DFT results

Formula, Space group, Case, Theory, Mean atomic volume [Å³ per atom], experiment
Ge5S2Se4Te4, P3m1, -, r²SCAN+D3(BJ), 24.2, -
NbVFe6, P-6m2, -, PBEsol, 11.2, -
HfCu2, I4/mmm, -, PET-OMAD-S (machine-learned potential), 14.6, -
Ag2SnP2, P-3m1, -, r2SCAN, 19.6, -
Mg2ZnO3, I4/mmm, "(100) biaxial strain, ε = -0.5%", PBEsol, 9.4, -
ScCoTiSi2, C2/m, +2% biaxial strain in the (100) plane, PET-OMat-S (machine-learned potential), 15.4, -
Ca2ScNbO6, Fm-3m, -, r2SCAN, 12.9, -
Mg2Cd2S2TeSe, Pm, -, PBEsol, 26.8, -
CaRuC, P4/nmm, at 4.5 GPa, r²SCAN+SOC, 17.6, -
Ba2CuPd3Zn4, C222, +2% uniaxial strain along [100], PET-OMAD-S (machine-learned potential), 20.2, -
NiAs-type titanium(II) telluride, -, external pressure of 3 GPa, N12, 19.1, TiTe (P63/mmc) at ambient pressure: volume = 20.34 Å³/atom (diffraction)
Hf3ZrO2Te2, P3m1, -, MACE-MPA-0 (machine-learned potential), 17.9, -
ZrVCu2Si4, P4mm, -, HSE12s, 13.9, -
CO2 (carbon dioxide), Pbcn, external pressure of 3 GPa, LDA, 11.0, "CO2 (Pa-3) at ambient pressure: volume = 14.82 Å³/atom (150 K, diffraction)"
3R-LaCuO2, -, "(10-10) biaxial strain, ε = +0.8%", PBEsol+D3(BJ)-ATM, 17.5, unstrained LaCuO2 (R-3m): volume = 18.10 Å³/atom (diffraction)
V3Co, P63/mmc, -, r2SCAN, 12.6, -
ZrGa, Cmcm, -, PBEsol, 18.8, ZrGa (I41/amd): volume = 19.20 Å³/atom (diffraction)
Sn3Ge2SiN8, R3m, -, PBEsol, 11.2, -
C12H10Cl2HgN2O4, P-1, at 2 GPa, PET-MAD-S 1.6+D3(BJ) (machine-learned potential), 10.0, "C12H10Cl2HgN2O4 (P-1) at ambient pressure: volume = 11.63 Å³/atom (298 K, diffraction)"
rhombohedral BiAlO3, -, under uniaxial strain of -2.4% in the [11-20] direction, HSE06, 11.0, -
Mo3Ir2Ni, P-6m2, -, PET-OMat-S (machine-learned potential), 14.5, -
monoclinic Ga2S3, Cc, -, PET-MAD-S 1.6+D3(BJ) (machine-learned potential), 21.4, "volume = 21.34 Å³/atom (294 K, diffraction)"
MnB4, Immm, -, optB88-vdW, 7.4, MnB4 (C2/m): volume = 7.33 Å³/atom (diffraction)
Rh4Fe, R-3m, -, PBEsol, 13.1, -
Si3GeC4, Amm2, -, GFN1-xTB (tight binding), 12.1, -
BeMgGe2P4, I-4, -, TM, 19.3, -
C18H10Cl2O2S2, P-1, -, MACE-MPA-0+D3(BJ) (machine-learned potential), 11.8, "volume = 11.20 Å³/atom (130 K, diffraction)"
NbOF2, P4/mmm, -, r2SCAN, 16.0, -
ε-dititanium nitride, -, -, SevenNet-l3i5 (machine-learned potential), 12.4, volume = 12.37 Å³/atom (diffraction)
BaZnPb2, I4/mmm, -, PBEsol, 28.6, -
Cs2SrTe2O8, R-3m, -, PBEsol, 19.1, -
vacancy-ordered double perovskite rubidium hexachloroplatinate(IV), -, -, r²SCAN+D3(BJ)-ATM, 26.8, volume = 26.82 Å³/atom (diffraction)